zinc telluride (space group I4/m, tetragonal) was studied in DFT (PBEsol) (remark: doubtful), where its static permittivity equals 9.9. Measurements on ZnTe (zincblende, F-43m) find a static permittivity of 10.1 (single crystal, clamped).

Mo2 Ta1 (space group Cmcm, orthorhombic) was studied in optB88-vdW, where its density of states within about 0.2 eV of the Fermi level equals 0.482 states/eV per atom.

F1 Mg1 O4 P1 Sr1 (space group C2/c, monoclinic) (on the lattice of CaMgPO4F) was studied in DFT (r2SCAN), where its static permittivity equals 9.3.

TaAu5 (space group P-62m) was studied in r²SCAN+SOC, where its energy of formation equals -0.05 eV per atom.

Within r²SCAN+D3(BJ)-ATM, I2 Se2 Zr1 (space group C2/m, monoclinic) (-1% biaxial strain in the (001) plane) is found to have a volume of 32.6 Å³ per atom.

Within PET-MAD-S 1.6+D3(BJ) (machine-learned potential), Br1 I5 P3 Rh3 (space group P31m, trigonal) is found to have a volume of 25.2 Å³ per atom.

Within DFT (PBEsol), Al5 As4 In2 Sb3 (space group R3m, rhombohedral) is found to have a lowest optical phonon at the zone centre (negative if imaginary) of 24.76 cm⁻¹.

Within DFT (r2SCAN), Mg1 Sc2 Se4 (space group R3m, rhombohedral) is found to have a volume of 26.3 Å³ per atom.

La2 Ni1 Si1 (space group R3m, rhombohedral) (on the lattice of La2NiGa) was studied in DFT (PBEsol), where its resistivity at 300 K equals 89.1 μΩ cm.

Li3 Zn1 (space group Pm-3m, cubic) was studied in DFT (r2SCAN), where its energy of formation equals -0.06 eV per atom.

Within DFT (PBEsol), Pb1 S3 Se1 Sn2 Zn1 (space group Cm, monoclinic) (remark: doubtful) is found to have a static permittivity of 41.9.

Within DFT (PBEsol), Al2 As1 In1 P2 (space group P3m1, trigonal) (+4.5% biaxial strain in the (10-10) plane) is found to have a volume of 24.2 Å³ per atom.

Within DFT (PBEsol), Cu1 Sr2 Zn1 (space group Amm2, orthorhombic) is found to have a lowest optical phonon at the zone centre (negative if imaginary) of 85.33 cm⁻¹, an electron-phonon coupling constant λ of 0.272 and an electrons' mean free path at 300 K of 9.635 nm.

Within rVV10, Ga1 In3 Se4 (space group R3m, rhombohedral) (+3% biaxial strain in the (0001) plane, other dimensions held) (remark: without LO-TO splitting) is found to have a top optical phonon of 226 cm⁻¹.

Hf1 Si1 Ti1 (space group I4/mmm, tetragonal) was studied in r²SCAN+rVV10, where its calculated band gap equals 0.00 eV.

Within SevenNet-l3i5 (machine-learned potential), Ge1 Li2 S1 Se3 Sn1 (space group Cm, monoclinic) is found to have an elastic Debye temperature of 185.0 K.

Within DFT-LDA, graphite (carbon) (space group P6_3/mmc, hexagonal) (+1.2% shear strain between [11-20] and [0001]) (remark: doubtful: the differences between the cells may be largely numerical noise or rounding; without LO-TO splitting) is found to have a top optical phonon of 1616 cm⁻¹. Measurements on unstrained C (hexagonal graphite, P63/mmc) find a highest zone-centre phonon of 1588 cm⁻¹ (infrared spectroscopy).

Within PET-OMat-S (machine-learned potential), Au2ZnSiTe4 (space group I-42m) is found to have an energy of formation of -0.13 eV per atom.

Nb3 Pt2 Ta5 (space group Amm2, orthorhombic) was studied in PET-MAD-S 1.6 (machine-learned potential), where its energy of formation equals -0.24 eV per atom.

Within DFT-LDA, Ca1 Co2 Ga1 Si1 (space group I4mm, tetragonal) (on the lattice of CaCo2SiSb) is found to have a density of states within about 0.2 eV of the Fermi level of 0.557 states/eV per atom.

Within DFT (r2SCAN), Fe3 Ge1 (space group Pm-3m, cubic) (-3% uniaxial strain along [111]) is found to have a net moment of 1.94 μB per atom. In experiments on unstrained Fe3 Ge1 (cubic L1_2 (ε1), Pm-3m), the saturation moment per atom is 1.65 μB (0 K).

Cd3 Hg1 O4 (space group Pm-3m, cubic) was studied in DFT (PBEsol), where its volume equals 13.2 Å³ per atom.

Within DFT (r2SCAN), Ir2 Mg3 Si2 Zn1 (space group P3m1, trigonal) is found to have a resistivity from phonons at 300 K (in the basal plane) of 6.473 μΩ cm, an electron-phonon coupling constant λ of 0.245 and an electrons' mean free path at 300 K of 21.07 nm.

As1 Cd1 In1 Te1 (space group R3m, rhombohedral) was studied in PET-OMat-S (machine-learned potential), where its elastic constant C44 equals 13.83 GPa, its Poisson's ratio (Hill average) equals 0.315, its longitudinal speed of sound in a polycrystal equals 3.381 km/s, its transverse speed of sound in a polycrystal equals 1.756 km/s and its elastic Debye temperature equals 182.6 K.